Calculated properties

Q: What does PET-OMat-S (machine-learned potential) give for cubic CdO6Pr2Ti in Fm-3m, cubic?
A: The volume per atom is 14 A^3/atom.

Q: What does B3LYP give for rhombohedral CdCl3Cs in R-3m, rhombohedral (on the lattice of CsMnCl3)?
A: The calculated min. direct gap is 5.045 eV.
In experiments on unstrained CdCl3Cs (P63/mmc), the optical gap is 4.75 eV (optical absorption).

Task: estimate the GFN1-xTB (tight binding) result for wurtzite InN in P63mc.
Answer: volume per atom 17 A^3/atom
As measured, InN (P63mc) has a volume of 15.39 Å³/atom (diffraction).

Task: estimate the DFT (PBEsol) result for hexagonal MoN3Nb2 in P-6m2, hexagonal (+3% uniaxial strain along [1-100], other dimensions held).
Answer: density of states within about 0.4 eV of the Fermi energy 0.383 states/eV per atom, strain-induced change in total energy 16.18 meV/atom and uniaxial stress (tension positive) 16.44 GPa

Q: What does rev-vdW-DF2 give for orthorhombic Ag2F12HfMo in Cmmm, orthorhombic (+1% uniaxial strain along [010]) (remark: doubtful: the gap is so narrow that the bands may be crossed or inverted)?
A: The calculated min. direct gap is 0.053 eV.

Task: estimate the SevenNet-l3i5 (machine-learned potential) result for trigonal BiGaIn2P2 in P3m1, trigonal (-1% biaxial strain in the (0001) plane).
Answer: strain-induced change in total energy 1.606 meV/atom and average in-plane normal stress (+ tensile, − compressive) -0.919 GPa

Q: What does WC give for tetragonal AlNbO4 in P-4m2, tetragonal (remark: doubtful)?
A: The CBM effective mass is 0.70 m_0.

Q: What does DFT (PBEsol) give for tetragonal LuO4Ta in P-4m2, tetragonal (at 10 GPa)?
A: The volume per atom is 11 A^3/atom.
Experiment gives LuO4Ta (P2/c) at ambient pressure a volume of 11.92 Å³/atom (diffraction).